* Ba3ZrSn2O9(10-10) surface [P-3m1, No. 164], outermost layer a half-occupied layer of O, subsurface BaSnO, 2 O and BaZrO, from the bulk band edges: r2SCAN electron affinity χ 2.88 eV
* magnesium tungstate(001) surface [P2/c, No. 13], outermost layer O, subsurface O, from the bulk band edges: HSE06 electron affinity χ 4.30 eV
* Cu2GaBS4 [I-4], (101) surface, ending in S over B, S and Ga, from the bulk band edges: HSE06 electron affinity χ 3.17 eV
* triclinic CuWO4 [P-1], (101) surface, ending in O over O, from the bulk band edges: r2SCAN electron affinity χ 6.81 eV
* CuC2S2O6F6 [P-1], (001) surface, ending in 2 F over F, from the bulk band edges: HSE06 electron affinity χ 4.49 eV
* CaMn2P2(10-10) surface [P-3m1, No. 164], outermost layer MnP, subsurface Ca, from the bulk band edges: HSE06 electron affinity χ 3.77 eV
* SrNi2(PO4)2·2H2O(001) surface [C2/m, No. 12], outermost layer a half-occupied layer of Ni, subsurface OH, from the bulk band edges: r2SCAN+U electron affinity χ 2.71 eV
* beta-tin selenide(010) surface, outermost layer Sn, subsurface Se, from the bulk band edges: r2SCAN+rVV10 electron affinity χ 4.02 eV; vs measured: SnSe (orthorhombic (GeS-type, Pnma)): electron affinity = 4.03 eV ((100) face, photoemission plus optical absorption)
* Ag2InGaTe4(110) surface [I-4, No. 82], outermost layer Te, subsurface AgIn, from the bulk band edges: r2SCAN+rVV10 electron affinity χ 4.48 eV
* Ba3SrTa2O9(01-11) surface [P-3m1, No. 164], outermost layer BaO, subsurface Ba, from the bulk band edges: r2SCAN electron affinity χ -0.15 eV
* Sr2CuAgAs2(10-12) surface [P-6m2, No. 187], outermost layer AgAs, subsurface 2 Sr, from the bulk band edges: r2SCAN electron affinity χ 2.73 eV
* HfZrO4 [P21/c], (100) surface, ending in O over Zr, from the bulk band edges: r2SCAN electron affinity χ 2.56 eV